Simulation summary

formula, space group, case, theory, remark, result, measured
TaMo3Ru10Co2, I4/mmm, -, SevenNet-0 (machine-learned potential), -, arithmetic mean of the Voigt and Reuss shear moduli 40.45 GPa; modulus of elasticity (Hill average) 115.1 GPa; max. Γ phonon freq. (computed cell) 217.9 1/cm; formation energy referenced to the P4/mmm phases of Ta2Ru5Co and Mo2Ru5Co 13.86 meV atom⁻¹; Hill-averaged Poisson ratio 0.423; longitudinal sound speed in the polycrystalline material 5.096 km s⁻¹, -
Be3HgS4, P-43m, -, LDA, -, orientationally averaged effective hole mass (harmonic average) 0.531 m_e, -
CoNiCu(100) surface, P4/nmm, thickness t = 4.9 Å, PBEsol, -, average nearest-neighbor distance ⟨d_NN⟩ 2.381 Å; distance between the top and bottom atomic planes of the slab 3.604 Å; shortest interatomic contact 2.340 Å, -
La6CoZn2, P-62m, "neutral Co self-interstitial (Co_i), 27-atom simulation cell", LDA, -, DOS near E_F (about ±0.4 eV) 1.080 states/eV per atom, -
lutetium polonide (LuPo), Fm-3m, "(110) surface plane, thickness t = 10.9 Å", PBEsol, -, specific surface energy 0.62 J/m², -
CaIn2SnTe4, P2/m, "neutral Sn self-interstitial (Sn_i), supercell size: 32 atoms, reference: pure elements", PET-MAD-S 1.6 (machine-learned potential), -, E_form 1.15 eV, -
FeIrPt6(100) surface, I4/mmm, thickness t = 3.9 Å, PBEsol+SOC, -, WF 5.58 eV, -
CuMnGaS3, P1, "neutral Cu-on-Ga antisite defect (CuGa), supercell size: 36 atoms, reference: pure elements", SOGGA, doubtful: it includes the strain energy of another functional's geometry, E_form 1.34 eV, -
Ni5Cu2Ga, I4/mmm, -, r2SCAN, -, DOS near E_F (about ±0.4 eV) 0.710 states/eV per atom; spin polarisation in the vicinity of the Fermi level -42.40 %; largest on-site spin moment 0.548 μ_B, -
CrB, Cmcm, "(100) surface, 4.3 Å film", r2SCAN, -, WF 4.50 eV, CrB (Cmcm): work function 3.03 eV (298 K)
Eu3Cu2Zn2P4, P-3m1, "neutral P-on-Zn antisite defect (PZn), 33-atom simulation cell", PBEsol, -, average nearest-neighbor outward relaxation at the defect site 0.073 Å; largest atomic shift in the host crystal 0.089 Å, -
Fe3Co2Ga3, R3m, "neutral Co-on-Ga antisite defect (CoGa) (site 3 of 3), 48-atom simulation cell", PBEsol, doubtful, average nearest-neighbor outward relaxation at the defect site -0.025 Å; largest atomic shift in the host crystal 0.089 Å, -
ordered Cd0.5Zn0.5Te, R3m, "neutral vacant Te site (VTe) (site 5 of 8), supercell size: 48 atoms, reference: pure elements", PBEsol+D3(BJ), doubtful: it includes the strain energy of another functional's geometry, E_form 2.37 eV, -
Hf2RhAl3, R-3m, "Au incorporated on the Rh sublattice (AuRh), 1 out of 4", PBEsol+DMFT, -, maximum long-time d-shell magnetic moment in the paramagnetic phase 0.066 μ_B; largest unscreened (instantaneous) d-shell local moment 1.180 μ_B, -
InSbSe3, Cmc21, "two-dimensional (2D) nanosheet, 2-layer slab", TM, -, VBM depth below vacuum 5.15 eV, -
Na2CdTiO4(100) surface, I-4, thickness t = 10.2 Å, HSE06, -, theoretical band gap 3.79 eV, -
NbNiSi, P4/nmm, "(100) surface, 5.3 Å film", LDA, -, DOS near E_F (about ±0.2 eV) 1.047 states/eV per atom, -
La2MnRh4Ge3, P-4m2, "neutral La vacancy, 30-atom cell", r2SCAN, not the ground state, average nearest-neighbor outward relaxation at the defect site -0.032 Å; largest atomic shift in the host crystal 0.172 Å, -
YLuO3, R-3, "Sr substituting for Y, 1 in 6", r2SCAN+D3(BJ), -, total magnetic moment per cell 1 μ_B; largest on-site spin moment 0.148 μ_B, -
Tl2SnTe5, Fmmm, "Bi substituting for Te (4-fold site), 1 in 20", PBEsol, -, theoretical HOMO-LUMO energy gap ΔE_HL 0.000 eV, -
Ba6AlIn3O12, Amm2, -, LDA, doubtful: it includes the strain energy of another functional's geometry, ΔE_f -2.75 eV/atom, -
LaW2Si2C, P4/mmm, "Al incorporated on the Si sublattice (AlSi), 1 out of 8", r2SCAN, -, substitutional energy 0.51 eV, -
Ag2GeS3, Cmc21, "Se incorporated on the S sublattice (SeS) (next to 1 Ge), 1 out of 24", HSE06, -, theoretical largest energy gap near the Fermi level 1.597 eV; theoretical HOMO-LUMO energy gap ΔE_HL 1.597 eV, "undoped Ag2GeS3 (Cmc21): band gap 2.04 eV (powder, UV-vis diffuse reflectance)"
CoNiZnGe, F-43m, "neutral Ge-on-Ni antisite, 32-atom cell", r2SCAN, -, average nearest-neighbor outward relaxation at the defect site 0.107 Å; largest atomic shift in the host crystal 0.138 Å, -